| compound | space group | system | functional | remark | result | lab value |
|---|---|---|---|---|---|---|
| BaCoPtAs2 | I-4m2 | - | MACE-MPA-0 (machine-learned potential) | not the ground state; without LO-TO splitting | highest optical phonon frequency at Γ 189 1/cm | - |
| Bi2Te3 | - | sheet | DFT-PBE | - | computed Eg^dir 1.318 eV | - |
| α-PbO2-type SnO2 | - | - | SCAN | - | cell volume per atom 12 Å3/atom | SnO2 (P42/mnm): volume 11.92 Å³/atom (diffraction) |
| ScLa2InO6 | R3, rhombohedral | - | MACE-MPA-0 (machine-learned potential) | without LO-TO splitting | highest optical phonon frequency at Γ 602 1/cm | - |
| MgIrP2 | R3m, rhombohedral | at a pressure of 2 GPa | DFT-PBE | - | density of states within about 0.2 eV of the Fermi energy 0.484 states/eV per atom; mean magnitude of the group velocity on the Fermi surface 5.175 10⁵ m/s | - |
| InAlN2 | Pmn21, orthorhombic | under biaxial strain of -1.5% in the (001) plane | PBE+D3(BJ) | - | hole effective mass (harmonic mean over directions) 0.428 mₑ | - |
| SnSi3Ge4 | P-4m2, tetragonal | +1.6% uniaxial deformation along [001], cell otherwise fixed | HSE06@PBE | - | computed bandgap energy 0.8 eV | - |
| ReSSe | P-1, triclinic | ε_biax = +2% in the (001) plane, all other strains zero | PET-OMat-S+D3(BJ) (machine-learned potential) | - | total energy per atom referenced to zero strain 13.82 meV atom⁻¹; average in-plane stress (tensile positive) 5.471 GPa | - |